Calculated properties

## h-BN [P63/mmc], at 2 GPa
rev-vdW-DF2 results
volume: 8.5 Å³ per atom
lab value: BN (P63/mmc) at ambient pressure: volume 9.04 Å³/atom (diffraction)

## TlCu₂Se₂ [I4/mmm]
PBE results
volume: 22.0 Å³ per atom

## Sc7InN8 [P2/m], +3% biaxial strain in the (001) plane
PBE results
longest distance from N to its first shell of neighbours: 2.389 Å
strain normal to the (001) plane: -1.312 %

## CsKSnCl6 [P4/nmm]
LDA results
mean electron mass: 0.47 electron masses

## NaLiTa2O6 [R3]
PBE results
volume: 12.5 Å³ per atom

## AlGaIn₄P₆ [Cm], under uniaxial strain of -3% in the [100] direction
PBE results
remark: doubtful: the cell isn't fully relaxed
mean electron mass: 0.08 electron masses

## NiIn₂F₄ [I4/mmm]
HSE06 results
remark: not the ground state
net moment: 0.29 μB per atom

## magnesium (Mg) [R-3m]
LDA results
density of states within about 0.2 eV of the Fermi level: 0.387 states/eV per atom
shear modulus (Hill average): 22.70 GPa
Young's modulus (Hill average): 57.79 GPa
elastic constant C11: 75.06 GPa
elastic constant C12: 31.42 GPa
elastic constant C13: 22.87 GPa
lab value: Mg (P63/mmc): shear modulus 17.3 GPa (single crystal, Hill average of measured single-crystal constants); Mg (hcp, P63/mmc): Young's modulus 44.8 GPa

## tellurium-I
PBE results
elastic constant C33: 64.70 GPa
elastic constant C44: 29.83 GPa
Poisson's ratio (Hill average): 0.211
longitudinal speed of sound in a polycrystal: 2.596 km/s
transverse speed of sound in a polycrystal: 1.570 km/s
elastic Debye temperature: 158.4 K
lab value: C33 71.7 GPa (trigonal, single crystal, 298 K), C44 31.4 GPa (trigonal, adiabatic), Poisson's ratio 0.33 (hexagonal), longitudinal speed of sound 2610 m/s (hexagonal, 293 K), transverse speed of sound 1.41 km/s (polycrystal, 98% dense, ultrasonic pulse-echo), Debye temperature 153 K (low-temperature value)

## SnGeS2 [R-3m]
WC results
energy of formation: -0.51 eV per atom

## gadolinium oxyselenide (Gd₂O₂Se) [P-3m1]
PBEsol results
density: 8.056 g/cm³
mean distance to the nearest neighbour: 2.431 Å
lattice constant a: 3.854 Å
lattice constant c: 6.818 Å
mean distance from the Gd site to its 4 nearest neighbours: 2.298 Å
lab value: a = 3.891, c = 6.883 Å (single crystal, single-crystal diffraction)

## PbBr2 [R-3m]
GLLB-SC results
mean electron mass: 0.53 electron masses

## ScB₇N₈ [Cm]
PET-OMAD-S+D3(BJ) (machine-learned potential) results
shear modulus (Hill average): 80.21 GPa
Young's modulus (Hill average): 204.9 GPa
Poisson's ratio (Hill average): 0.278

## SnZnSc₂ [P4/mmm], constrained to the Sc₂ZnPb lattice
PBEsol results
mean distance to the nearest neighbour: 2.958 Å
mean distance from the Sn site to its 14 nearest neighbours: 3.230 Å

## zirconium ditelluride (ZrTe₂) [P-3m1], biaxially strained by +3% in the (0001) plane, cell otherwise fixed
r2SCAN results
density of states within about 0.2 eV of the Fermi level: 0.207 states/eV per atom
mean Fermi velocity: 4.161 10⁵ m/s

## ordered WSe₁.₅S₀.₅ [Cm], (100) in-plane biaxial strain of -1.5%
PET-OMat-S+D3(BJ) (machine-learned potential) results
volume: 19.0 Å³ per atom

## Ta3GeSi5 [Cm], on the lattice of W3GeSi5
TPSS results
density of states within about 0.2 eV of the Fermi level: 0.269 states/eV per atom

## YSc₄N₅ [R-3m]
LDA results
volume: 11.5 Å³ per atom

## ordered ZnS₀.₈Se₀.₂ [R3m], under uniaxial strain of -1.5% in the [11-20] direction
PBE+D3(BJ) results
mean electron mass: 0.16 electron masses

## yttrium orthoaluminate (YAlO₃) [Imma]
LDA results
energy of formation: -3.71 eV per atom
lab value: YAlO3 (perovskite, Pnma): formation enthalpy -1813.4 kJ/mol (298 K)

## wurtzite cadmium sulfide, under uniaxial strain of -1.2% in the [0001] direction
PBEsol results
lattice constant a: 4.141 Å
lattice constant c: 6.631 Å
density: 4.872 g/cm³
mean distance to the nearest neighbour: 2.519 Å
shortest distance from S to its first shell of neighbours: 2.519 Å
longest distance from S to its first shell of neighbours: 2.522 Å
lab value: unstrained CdS (P63mc): a = 4.139, c = 6.719 Å (X-ray diffraction); unstrained CdS (hexagonal, P63mc): density 4.82 g/cm³ (298 K)

## ZrV [Pm-3m], under uniaxial strain of +1.2% in the [001] direction
PBEsol results
net moment: 0.00 μB per atom

## WTiSi2 [Imm2], +0.5% uniaxial strain along [001]
PBEsol results
volume: 14.5 Å³ per atom

## ZrGe₂SiO₈ [Cmmm]
MACE-MPA-0+D3(BJ) (machine-learned potential) results
volume: 9.9 Å³ per atom